## Mg2CoZn3 in R-3m
hybrid DFT (HSE06) results
atomic volume: 15 Å^3/atom

## SiO2 in C2221, #20, at 2 GPa
PET-OMAD-S (machine-learned potential) results
atomic volume: 14 Å^3/atom
experimental value: SiO2 (C2221) at ambient pressure: volume = 15.08 Å³/atom (diffraction)

## Ba2SrSi6 in R-3, #148
DFT (PBEsol) results
atomic volume: 24 Å^3/atom

## TaTi2MoP4 in Pmm2, #25
hybrid DFT (HSE06) results
atomic volume: 15 Å^3/atom

## HfZrRu2P2 in P-4m2
SCAN+rVV10 results
atomic volume: 17 Å^3/atom

## Ta2PtPd in Cmmm, #65
DFT (r2SCAN) results
atomic volume: 16 Å^3/atom

## FeAl2Si in P63/mmc, #194
DFT (PBEsol) results
atomic volume: 13 Å^3/atom

## Sc6TaSbO2 in Fm-3m, #225
DFT (PBEsol) results
atomic volume: 17 Å^3/atom

## Mn2GeS4 in I-42m, #121
DFT (PBEsol) results
atomic volume: 21 Å^3/atom
experimental value: Mn2GeS4 (Pnma): volume = 20.55 Å³/atom (diffraction)

## Ag2S in P212121, #19
SOGGA results
atomic volume: 17 Å^3/atom
experimental value: Ag2S (P21/c): volume = 18.95 Å³/atom (diffraction)

## Lu2GaTe in R-3m, #166
DFT (PBEsol) results
atomic volume: 25 Å^3/atom

## SrAu2GeSn in Imm2, #44
DFT (r2SCAN) results
atomic volume: 23 Å^3/atom